{"formula": "Mn2FeGe3", "sg": "Cmmm, #65", "xc": "r²SCAN", "formation energy [eV per atom]": -0.08}
{"formula": "NbFeB2", "sg": "Pnma, #62", "xc": "r²SCAN", "largest atomic moment [μB]": 2.16, "magnetisation [T]": 0.00, "size of the spin polarisation at Fermi level [%]": 0.00, "lead of parallel spins over the best other order [meV per magnetic atom]": -103}
{"formula": "Ba4InSbO8", "sg": "Cmmm, #65", "xc": "r²SCAN", "formation energy [eV per atom]": -2.56}
{"formula": "BiSe2", "sg": "C2/m, #12", "xc": "rev-vdW-DF2", "net magnetic moment [μB per atom]": 0.00}
{"formula": "trirutile-type NiTa2O6", "xc": "r²SCAN", "formation energy [eV per atom]": -2.69}
{"formula": "Mn6Co5Ga", "sg": "P3m1, #156", "xc": "derived from a Pourbaix diagram (r2SCAN, with tabulated energies of ions and oxides)", "largest driving force per Co atom to decompose in water at pH 14 from −0.2 to 0.2 V [eV]": 2.647}
{"formula": "(213) RhPt3 surface", "sg": "I4/mmm, #139", "xc": "r²SCAN", "surface energy [J/m²]": 2.02}
{"formula": "ZnBe2Te3", "sg": "Imm2, #44", "case": "light: lamp, lifetime: 1, gap: HSE06, bands: semilocal", "xc": "AMSET (on r2SCAN's bands)", "mobility of electrons in the cell [cm²/(V s)]": 154.2, "mobility of holes in the cell [cm²/(V s)]": 150.9}
{"formula": "Al3Si2P3", "sg": "R3m, #160", "xc": "derived from diffusion Monte Carlo on cohesion (with LDA's fixed nodes) and from the RPA on formation and cohesion (on r2SCAN's orbitals)", "shortfall of the RPA's cohesive energy [eV per atom]": 0.12}
{"formula": "K6MgTe4", "sg": "P63mc, #186", "xc": "HSE", "calculated band gap [eV]": 2.73}
{"formula": "Li2Mg3Cl8", "sg": "R-3m, #166", "xc": "r²SCAN", "volume [Å³ per atom]": 21.7}
{"formula": "Ti3PtN", "sg": "Pm-3m, #221", "xc": "r²SCAN", "volume [Å³ per atom]": 13.6}